MS2 run on Al₅CuNiPt₂ (space group P3m1, No. 156), at 4.5 GPa finished: density of states within about 0.2 eV of the Fermi level = 0.476 states/eV per atom
PBE+D3(BJ) run on WSSe (space group P3̄m1, No. 164), uniaxial strain ε = -0.75% along [112̄0] finished: mean transverse strain = 0.118 %
PBEsol run on Bi2WO6 (space group Cmce), +2% uniaxial strain along [001], other dimensions held finished: hole mass (harmonic mean over directions) = 1.901 m_e, energy relative to the unstrained cell = 4.309 meV/atom, uniaxial stress, positive in tension = 5.533 GPa
TPSS run on SiSn (space group P6₃mc, No. 186), +0.5% (0001) biaxial strain finished: volume = 28 Å³ per atom
PBEsol run on TiHfN (space group Cmmm, No. 65) finished: lattice constant a = 6.959 Å, lattice constant b = 7.472 Å, lattice constant c = 3.119 Å, density = 9.844 g/cm³, mean distance to the nearest neighbour = 2.119 Å, shortest distance from Ti to its first shell of neighbours = 2.086 Å
LDA run on ScGaAlN3 (space group I4mm), -3% biaxial strain in the (001) plane, other dimensions held finished: theoretical smallest direct gap = 0.499 eV
PBE run on ZnGeN₂ (space group R3m, No. 160), [112̄0], [11̄00] shear strain component = +1.5% finished: mean distance to the nearest neighbour = 1.889 Å, shortest distance from Zn to its first shell of neighbours = 1.984 Å, longest distance from Zn to its first shell of neighbours = 2.120 Å
r2SCAN+rVV10 run on 1T-NbSe₂, -3% (0001) biaxial strain (remark: without LO-TO splitting) finished: top optical phonon = 324 cm⁻¹
PET-OMAD-S (machine-learned potential) run on In₅N₂As₃ (space group R3m, No. 160), uniaxial strain ε = +0.8% along [0001] finished: volume = 23 Å³ per atom
PBEsol run on NiPtCoFe₃ (space group P4mm, No. 99) finished: lattice constant a = 2.641 Å, lattice constant c = 10.12 Å, density = 11.29 g/cm³, mean distance to the nearest neighbour = 2.473 Å, shortest distance from Ni to its first shell of neighbours = 2.466 Å, longest distance from Ni to its first shell of neighbours = 2.641 Å
PBE run on zinc blende ZnS, -0.5% (001) biaxial strain finished: energy relative to the unstrained cell = 0.218 meV/atom, mean in-plane stress, positive in tension = -0.346 GPa
r²SCAN run on wurtzite LiCl finished: volume = 20 Å³ per atom [experiment: LiCl (Fm-3m): volume = 17.00 Å³/atom (diffraction)]
PBE run on Ba2Bi (space group I4/mmm) finished: density of states within about 0.2 eV of the Fermi level = 0.656 states/eV per atom
LDA run on In₂Pd₈Se (space group P4/mmm, No. 123) finished: energy of formation = -0.4 eV per atom
RPBE+D3 run on rock salt RbF, -1% (110) biaxial strain finished: theoretical band gap = 5.5 eV [experiment: unstrained RbF (Fm-3m): band gap = 10.0 eV (approximate value)]
PET-MAD-S 1.6 (machine-learned potential) run on CdZn2O3 (space group Imm2), +0.75% biaxial strain in the (001) plane finished: lowest optical phonon at the zone centre (negative if imaginary) = 82.75 cm⁻¹
HSE06@PBE run on MgKP (space group P4/nmm, No. 129), -4.5% (110) biaxial strain finished: theoretical band gap = 2.8 eV
PBEsol run on hcp Cu finished: volume = 11 Å³ per atom [experiment: Cu (Fm-3m): volume = 11.60 Å³/atom (diffraction)]
PBE run on NiCuAl6 (space group P-6m2), on the lattice of NiAgAl6 finished: mean distance to the nearest neighbour = 2.573 Å, mean distance from the Cu site to its 11 nearest neighbours = 2.754 Å
LDA run on Pb3Ti2SnO9 (space group P4/mmm), at 3 GPa finished: theoretical band gap = 1.7 eV
PBE run on cubic ZrPbO₃ finished: density = 7.835 g/cm³, mean distance to the nearest neighbour = 2.267 Å, lattice constant a = 4.187 Å, mean distance from the Pb site to its 12 nearest neighbours = 2.961 Å [experiment: density = 7.9826 g/cm³ (cubic perovskite, 520 K, X-ray density from lattice constant), a = 4.16 Å (cubic perovskite, paraelectric, 523 K)]
PBE run on Sn₄S₇Se (space group R3m, No. 160), uniaxial strain ε = -0.75% along [11̄00] finished: lattice constant a = 7.495 Å, lattice constant c = 18.25 Å, density = 4.346 g/cm³, mean distance to the nearest neighbour = 2.608 Å, shortest distance from Sn to its first shell of neighbours = 2.595 Å, longest distance from Sn to its first shell of neighbours = 2.720 Å
HSE06@PBE run on MoSTe, two-dimensional structure, uniaxial ε = -2% along the shortest lattice translation finished: theoretical band gap = 1.6 eV
SCAN run on VSnSe₄ (space group Pc, No. 7) (remark: doubtful: it includes the strain energy of another functional's geometry) finished: energy of formation = -0.4 eV per atom